Computed values

SnK₄S₄ (space group P4̄3m) by GGA-PBE (remark: without LO-TO splitting) -> top optical phonon 315 cm⁻¹
Cd₂MgS₃ (space group P6₃mc), +2% biaxial strain in the (10-10) plane by r²SCAN -> hole mass (harmonic mean over directions) 0.505 m_e
WSiGe (space group P3₂12), +0.75% uniaxial strain along [0001] by r²SCAN (remark: doubtful: the gap is so narrow that the bands may be crossed or inverted) -> theoretical smallest direct gap 0.586 eV
Au2O3 (space group Fdd2) by r²SCAN -> lattice constant a 10.56 Å, lattice constant b 12.89 Å, lattice constant c 3.902 Å, density 11.05 g/cm³, mean distance to the nearest neighbour 1.984 Å [experiment: a = 10.52, b = 12.827, c = 3.838 Å (diffraction, on the paper's own axes), density = 10.61 g/cm³]
WMoTe4 (space group P-6m2) by PBE+rVV10L -> mean electron mass 0.45 electron masses
SiO2 (space group P6222) by GGA-PBEsol -> energy relative to the C2/c structure -12.09 meV/atom
BST50 (space group Amm2), +2% biaxial strain in the (001) plane by HSE06 -> theoretical band gap 3.4 eV [experiment: BaSrTi2O6 (alloy, Pm-3m): band gap = 3.46 eV (film, optical absorption edge)]
ordered Sn₀.₂Si₀.₈C (space group R3m) by revPBE+D3(BJ) (remark: doubtful: it includes the strain energy of another functional's geometry) -> energy of formation 0.0 eV per atom
HfSiCSn (space group P3m1) by PET-MAD-S 1.6 (machine-learned potential) -> volume 19 Å³ per atom
VBiPb₂O₆ (space group P4/mmm), at 6 GPa by HSE06 (remark: not the ground state) -> net moment 0.1 μB per atom
sodium tetrachloroindate (space group R3̄m), at 4.5 GPa by LDA -> theoretical band gap 1.9 eV
Mg2ZnO3 (space group P63mc) by LAK (remark: doubtful: it includes the strain energy of another functional's geometry) -> energy relative to the P3m1 order with 17% unlike pairs -1.257 meV/atom